First-principles data

Formula & Method & Computed minimum direct band gap [eV] & measured \\
\hline
alpha-BeO & HSE06@PBE & 9.599 & band gap 10.6 eV (wurtzite) \\